{"formula": "Y12Co4H", "sg": "P1", "xc": "r2SCAN", "largest atomic magnetic moment [μ_B]": 0.99, "J_s [T]": 0.00, "absolute value of the spin polarization at E_F [%]": 1}
{"formula": "tetragonal Pd₅Ni₂", "sg": "I4/mmm, No. 139", "xc": "r2SCAN", "largest atomic magnetic moment [μ_B]": 0.91, "J_s [T]": 0.39, "absolute value of the spin polarization at E_F [%]": 64, "min(E_non-FM) − E_FM [meV per magnetic atom]": 11}
{"formula": "tetragonal Fe₁₀KGe₄As", "sg": "P4/m, No. 83", "xc": "r2SCAN", "largest atomic magnetic moment [μ_B]": 2.81, "J_s [T]": 1.26, "absolute value of the spin polarization at E_F [%]": 27, "min(E_non-FM) − E_FM [meV per magnetic atom]": 94}
{"formula": "rhombohedral Cr₂Tl₂O₇", "sg": "R3m, No. 160", "xc": "r2SCAN", "largest atomic magnetic moment [μ_B]": 2.04, "J_s [T]": 0.37, "absolute value of the spin polarization at E_F [%]": 94, "min(E_non-FM) − E_FM [meV per magnetic atom]": 6}
{"formula": "trigonal Ni₂GeTc₂TeO₁₄", "sg": "P3̄1c, No. 163", "xc": "r²SCAN+U+rVV10", "largest atomic magnetic moment [μ_B]": 1.71, "J_s [T]": 0.00, "min(E_non-FM) − E_FM [meV per magnetic atom]": -2}
{"formula": "tetragonal Zr₂LaSi", "sg": "P4₂/n, No. 86", "xc": "r2SCAN", "remark": "the magnetic order is undecided", "largest atomic magnetic moment [μ_B]": 0.14, "J_s [T]": 0.04, "absolute value of the spin polarization at E_F [%]": 13, "min(E_non-FM) − E_FM [meV per magnetic atom]": 2}
{"formula": "cubic ScTe₂", "sg": "Pa3̄, No. 205", "xc": "r²SCAN+rVV10", "remark": "the magnetic order is undecided", "largest atomic magnetic moment [μ_B]": 0.12, "J_s [T]": 0.07, "absolute value of the spin polarization at E_F [%]": 39, "min(E_non-FM) − E_FM [meV per magnetic atom]": 3}
{"formula": "monoclinic Cu₆LiO₈", "sg": "Pc, No. 7", "xc": "r2SCAN", "largest atomic magnetic moment [μ_B]": 0.50, "J_s [T]": 0.00, "min(E_non-FM) − E_FM [meV per magnetic atom]": -14}
{"formula": "trigonal NiAs₂O₆", "sg": "P3̄1m, No. 162", "lab value": "ordered moment 2.11 μB (for Ni)", "xc": "r²SCAN+U", "largest atomic magnetic moment [μ_B]": 1.75, "J_s [T]": 0.00, "min(E_non-FM) − E_FM [meV per magnetic atom]": -6}
{"formula": "tetragonal CuBi₂O₄", "sg": "P4₂/mbc, No. 135", "lab value": "CuBi2O4 (P4/ncc): ordered moment 0.63 μB (for Cu, very low temperature)", "xc": "r2SCAN", "largest atomic magnetic moment [μ_B]": 0.68, "J_s [T]": 0.00, "min(E_non-FM) − E_FM [meV per magnetic atom]": -1}
{"formula": "GdGeBO5", "sg": "P21/c", "xc": "r2SCAN", "remark": "the magnetic order is undecided", "largest atomic magnetic moment [μ_B]": 6.87, "J_s [T]": 0.00, "min(E_non-FM) − E_FM [meV per magnetic atom]": 0.0}
{"formula": "tetragonal FeTiSb", "sg": "P4₂/mmc, No. 131", "xc": "r2SCAN", "remark": "the magnetic order is undecided", "largest atomic magnetic moment [μ_B]": 1.95, "J_s [T]": 0.20, "absolute value of the spin polarization at E_F [%]": 69}
{"formula": "tetragonal Ga₂Ni₂Ca", "sg": "I4/mmm, No. 139", "xc": "r2SCAN", "remark": "the magnetic order is undecided", "largest atomic magnetic moment [μ_B]": 0.22, "J_s [T]": 0.00, "absolute value of the spin polarization at E_F [%]": 0.00, "min(E_non-FM) − E_FM [meV per magnetic atom]": -1}
{"formula": "GaRuO4", "sg": "P21/c", "xc": "r²SCAN+rVV10", "largest atomic magnetic moment [μ_B]": 1.40, "J_s [T]": 0.00, "min(E_non-FM) − E_FM [meV per magnetic atom]": -160}
{"formula": "Mn2Fe3Sb4", "sg": "P42/m", "xc": "PBEsol", "remark": "the magnetic order is undecided", "largest atomic magnetic moment [μ_B]": 2.45, "J_s [T]": 0.66, "absolute value of the spin polarization at E_F [%]": 0.00, "min(E_non-FM) − E_FM [meV per magnetic atom]": 0.0}
{"formula": "triclinic Mn₄As₃O₁₁H₅", "sg": "P1̄, No. 2", "xc": "r²SCAN+U+rVV10", "remark": "the magnetic order is undecided", "largest atomic magnetic moment [μ_B]": 4.26, "J_s [T]": 0.00, "min(E_non-FM) − E_FM [meV per magnetic atom]": -5}